Simulation summary

compound & symmetry & experimental value & theory & result \\
\hline
NaNbB4 & Immm & - & GGA-PBE & ρ 4.38 g/cm3; energy relative to the most stable decomposition products 79 meV/atom; cohesion energy 5.82 eV atom⁻¹; DOS at E_F 0.20 per eV per atom \\
plumboselite (Pb3O2(SeO3)) & Cmc21 & - & r2SCAN+rVV10 & formation enthalpy -1.17 eV atom⁻¹ \\
TaRhSn & F-43m & - & r2SCAN+rVV10 & ρ 11.57 g/cm3; energy relative to the most stable decomposition products -96 meV/atom; cohesion energy 6.40 eV atom⁻¹ \\
EuIn2 & Cmmm & EuIn2 (P63/mmc): volume = 28.11 Å³/atom (diffraction) & GGA-PBE & volume 28.1 A^3/atom \\
BaPdAs2 & Cmcm & - & HSE & calculated bandgap energy 0.57 eV \\
magnesium heptaboride (MgB7) & Imma & - & diffusion Monte Carlo on cohesion (with LDA's fixed nodes, against r2SCAN+rVV10) & change in cohesive energy on going from DFT to diffusion QMC -0.29 eV atom⁻¹ \\
mercuric bromoiodide (HgIBr) & Cmc2_1 & - & r²SCAN & volume 39.2 A^3/atom \\
Sc(OH)2Br & Pcca & - & r2SCAN+rVV10 & calculated bandgap energy 4.52 eV \\
half-doped lanthanum strontium manganite (SrLaMn2O6) & Fm-3m & - & r²SCAN & volume 11.4 A^3/atom \\
AgZn2InTe4 & I-4 & - & HSE & calculated bandgap energy 1.34 eV \\
CsCaI2Cl & P4/mmm & - & r2SCAN+rVV10 & volume 40.5 A^3/atom \\
Tl4CuTe3 & I4/mcm & - & HSE & calculated bandgap energy 0.00 eV \\